{"compound": "Nd2NiO4", "space_group": "I4/mmm", "method": "DFT (PBE)", "V/N [A^3/atom]": 13.0, "lab value": "volume 12.96 Å³/atom (diffraction)"}
{"compound": "ordered Al0.125In0.125Ga0.75As", "space_group": "No. 121", "system": "-1% uniaxial strain along [100]", "method": "PET-OMat-S (machine-learned potential)", "V/N [A^3/atom]": 24.4}
{"compound": "CoIrRuTa", "space_group": "No. 47", "method": "PET-OMat-S (machine-learned potential)", "V/N [A^3/atom]": 14.0}
{"compound": "Sn2Cu3Ni3", "space_group": "No. 166", "method": "DFT (PBE)", "V/N [A^3/atom]": 13.7}
{"compound": "AuLa", "space_group": "No. 63", "method": "DFT (PBE)", "V/N [A^3/atom]": 27.5}
{"compound": "cubic Li3Bi", "space_group": "Fm-3m", "method": "DFT (r2SCAN)", "V/N [A^3/atom]": 19.0}
{"compound": "Sr3SiSe", "space_group": "P3m1", "method": "DFT (r2SCAN)", "V/N [A^3/atom]": 34.6}
{"compound": "beta-HGaO2", "space_group": "Pmn21", "method": "PET-OMat-S+D3(BJ) (machine-learned potential)", "V/N [A^3/atom]": 8.1, "lab value": "HGaO2 (Pnma): volume 8.19 Å³/atom (diffraction)"}
{"compound": "ordered Mg0.5Zn0.5O", "space_group": "No. 115", "system": "at 4 GPa", "method": "DFT (PBEsol)", "V/N [A^3/atom]": 11.5}
{"compound": "GeSnO3", "space_group": "Amm2", "method": "DFT (r2SCAN)", "V/N [A^3/atom]": 13.3}
{"compound": "zinc-blende AlP", "method": "DFT (r2SCAN)", "V/N [A^3/atom]": 20.5}
{"compound": "ordered WS1.5Se0.5", "space_group": "No. 164", "method": "GFN1-xTB (tight binding)", "remark": "doubtful: it relaxed to a cell whose proportions differ from the given one's by over 8%", "V/N [A^3/atom]": 17.5}
{"compound": "MgZnIn4O8", "space_group": "F-43m", "system": "-3% biaxial strain in the (001) plane", "method": "DFT (PBE)", "V/N [A^3/atom]": 12.9}
{"compound": "Ge3Si", "space_group": "P63mc", "method": "DFT (r2SCAN)", "V/N [A^3/atom]": 22.1}
{"compound": "YScSi2O7", "space_group": "C2", "system": "-1% uniaxial strain along [100]", "method": "PET-MAD-S 1.6 (machine-learned potential)", "V/N [A^3/atom]": 12.1}
{"compound": "ordered Sn0.5Si0.5C", "space_group": "No. 115", "method": "DFT (PBE)", "V/N [A^3/atom]": 13.2}
{"compound": "BiTlS2", "space_group": "No. 166", "system": "at 2 GPa", "method": "BLYP", "V/N [A^3/atom]": 28.7, "lab value": "BiTlS2 (R-3m) at ambient pressure: volume 26.59 Å³/atom (295 K, diffraction)"}
{"compound": "Sn8AuPd", "space_group": "No. 21", "method": "PET-OMat-S (machine-learned potential)", "V/N [A^3/atom]": 25.7}
{"compound": "Ru5CoLu2B4", "space_group": "No. 65", "system": "+2% biaxial strain in the (010) plane", "method": "PET-OMAD-S (machine-learned potential)", "V/N [A^3/atom]": 12.5}
{"compound": "ordered BaZr0.5Ti0.5O3", "space_group": "No. 123", "system": "+2% biaxial strain in the (100) plane", "method": "DFT (PBE)", "V/N [A^3/atom]": 14.7}
{"compound": "3R-CuInO2", "system": "at 1.5 GPa", "method": "DFT (PBEsol)", "V/N [A^3/atom]": 13.5, "lab value": "CuInO2 (R-3m) at ambient pressure: volume 13.60 Å³/atom (diffraction)"}
{"compound": "Zn2As2O7", "space_group": "No. 12", "method": "DFT (PBE)", "V/N [A^3/atom]": 12.5, "lab value": "Zn2As2O7 (C2/c): volume 12.13 Å³/atom (240 K, diffraction)"}
{"compound": "orthorhombic PVO4", "space_group": "No. 63", "system": "no spin", "method": "DFT (PBEsol)", "V/N [A^3/atom]": 9.9, "lab value": "PVO4 (Cmcm): volume 10.65 Å³/atom (diffraction)"}
{"compound": "In2ScP2As", "space_group": "No. 187", "method": "DFT (LDA)", "V/N [A^3/atom]": 26.3}
{"compound": "ordered AlP0.5Sb0.5", "space_group": "No. 156", "system": "-1.5% uniaxial strain along [11-20]", "method": "DFT (LDA)", "V/N [A^3/atom]": 23.8}
{"compound": "SiO2", "space_group": "No. 9", "system": "-2.4% uniaxial strain along [010]", "method": "DFT (r2SCAN)", "V/N [A^3/atom]": 14.6, "lab value": "unstrained SiO2 (Cc): volume 14.74 Å³/atom (diffraction)"}
{"compound": "NbSnS2Se2", "space_group": "No. 156", "method": "optB88-vdW", "V/N [A^3/atom]": 23.6}
{"compound": "NbAlLu4O10", "space_group": "No. 9", "system": "-2.4% biaxial strain in the (100) plane", "method": "DFT (PBE)", "V/N [A^3/atom]": 14.1}
{"compound": "CoRhV2Ge2", "space_group": "No. 31", "method": "DFT (r2SCAN)", "V/N [A^3/atom]": 13.4}
{"compound": "Al7Cu3Ir2Ru2", "space_group": "No. 99", "system": "-2.4% biaxial strain in the (100) plane", "method": "PET-OMAD-S (machine-learned potential)", "V/N [A^3/atom]": 12.8}
{"compound": "γ-Si3N4", "space_group": "Fd-3m", "method": "r²SCAN+D3(BJ)", "V/N [A^3/atom]": 8.2, "lab value": "Si3N4 (P63/m): volume 10.39 Å³/atom (200 K, diffraction)"}
{"compound": "ZnSnO2", "space_group": "No. 99", "system": "at 1 GPa", "method": "PBE+D3", "V/N [A^3/atom]": 15.1}